DFT results

* CsAgAsCl6 (space group C2): r2SCAN (remark: doubtful: two programs disagree under PBEsol) lattice constant c 7.535 Å
* TiPd7 (space group I4/mmm), biaxially strained by +1.2% in the (100) plane: r2SCAN lattice constant c 15.80 Å, density 11.00 g/cm³, mean distance to the nearest neighbour 2.717 Å, shortest distance from Ti to its first shell of neighbours 2.698 Å, longest distance from Ti to its first shell of neighbours 2.754 Å, strain normal to the (100) plane -1.633 %
* IGZO (space group R3m), biaxially strained by +1% in the (10-10) plane: r2SCAN lattice constant c 26.07 Å, density 6.292 g/cm³, mean distance to the nearest neighbour 1.991 Å, shortest distance from In to its first shell of neighbours 2.185 Å, longest distance from In to its first shell of neighbours 2.208 Å, strain normal to the (10-10) plane -1.054 %; vs observed: InGaZnO4 (amorphous): density = 5.9 g/cm³ (film, X-ray reflectivity)
* Cd3SnSe4 (space group I-42m), -1% uniaxial strain along [100]: HSE06 lattice constant c 12.60 Å, density 5.140 g/cm³, mean distance to the nearest neighbour 2.698 Å, shortest distance from Sn to its first shell of neighbours 2.892 Å, longest distance from Sn to its first shell of neighbours 2.892 Å, mean transverse strain 0.434 %
* TiPdGe (space group P-62m), +0.5% uniaxial strain along [11-20]: r2SCAN lattice constant c 3.705 Å, density 8.068 g/cm³, mean distance to the nearest neighbour 2.563 Å, shortest distance from Ge to its first shell of neighbours 2.478 Å, longest distance from Ge to its first shell of neighbours 2.726 Å, mean transverse strain -0.176 %; vs observed: unstrained TiPdGe (P-62m): a = 6.603, c = 3.7 Å (X-ray diffraction)
* CsPbInCl6 (space group P312), uniaxially strained by -0.8% along [11-20]: HSE06 (remark: doubtful: two programs disagree under PBEsol) lattice constant c 7.555 Å
* CaPdAlSi2 (space group I-4m2), biaxially strained by +2.4% in the (100) plane: r2SCAN lattice constant c 10.78 Å, density 4.215 g/cm³, mean distance to the nearest neighbour 2.590 Å, shortest distance from Ca to its first shell of neighbours 3.129 Å, longest distance from Ca to its first shell of neighbours 3.429 Å, strain normal to the (100) plane -1.642 %
* ordered In0.8Ga0.2P0.6As0.4 (space group R3m), uniaxially strained by -1.5% along [11-20]: r2SCAN lattice constant c 51.39 Å, density 5.019 g/cm³, mean distance to the nearest neighbour 2.525 Å, shortest distance from Ga to its first shell of neighbours 2.447 Å, longest distance from Ga to its first shell of neighbours 2.510 Å, mean transverse strain 0.392 %
* CoPt4Ni (space group P4/mmm), +1.5% uniaxial strain along [100]: PBEsol lattice constant c 11.12 Å, density 18.14 g/cm³, mean distance to the nearest neighbour 2.598 Å, shortest distance from Co to its first shell of neighbours 2.605 Å, longest distance from Co to its first shell of neighbours 2.741 Å, mean transverse strain -0.465 %
* TlPF6 (space group R-3m), -0.8% biaxial strain in the (0001) plane: r2SCAN lattice constant c 7.438 Å, density 4.983 g/cm³, mean distance to the nearest neighbour 1.784 Å, longest distance from Tl to its first shell of neighbours 3.076 Å, strain normal to the (0001) plane 0.454 %; vs observed: unstrained TlPF6 (phase not stated): density = 4.6 g/cm³ (298 K)
* Ir5Al4Ge (space group P4/mmm), uniaxially strained by -1% along [110]: PBEsol (remark: doubtful: the k-mesh, or the interpolation on it, may be too coarse) lattice constant c 15.99 Å, mean transverse strain 0.420 %
* LaYBi2 (space group R-3m), biaxially strained by +1% in the (10-10) plane: r2SCAN lattice constant c 22.67 Å, density 7.744 g/cm³, mean distance to the nearest neighbour 3.222 Å, shortest distance from La to its first shell of neighbours 3.307 Å, longest distance from La to its first shell of neighbours 3.320 Å, strain normal to the (10-10) plane -0.830 %
* TiNbZn2 (space group P4/mmm), uniaxially strained by -1% along [100]: r2SCAN lattice constant c 3.920 Å, density 7.309 g/cm³, mean distance to the nearest neighbour 2.779 Å, shortest distance from Ti to its first shell of neighbours 2.779 Å, longest distance from Ti to its first shell of neighbours 2.805 Å, mean transverse strain 0.355 %
* TiAu2 (space group I4/mmm), biaxially strained by +2.4% in the (100) plane: r2SCAN lattice constant c 8.794 Å, density 14.39 g/cm³, mean distance to the nearest neighbour 2.805 Å, shortest distance from Au to its first shell of neighbours 2.805 Å, longest distance from Au to its first shell of neighbours 2.962 Å, strain normal to the (100) plane -3.925 %; vs observed: unstrained TiAu2 (I4/mmm): c = 8.514 Å
* NaTlSeTe (space group I2_12_12_1): PBEsol (remark: doubtful) lattice constant c 11.59 Å
* bismuth oxyselenide (space group I4/mmm), uniaxially strained by +1% along [100]: r2SCAN lattice constant c 12.26 Å, density 9.399 g/cm³, mean distance to the nearest neighbour 2.511 Å, shortest distance from O to its first shell of neighbours 2.314 Å, longest distance from O to its first shell of neighbours 2.327 Å, mean transverse strain -0.295 %; vs observed: unstrained Bi2O2Se (tetragonal layered, I4/mmm): a = 3.88, c = 12.16 Å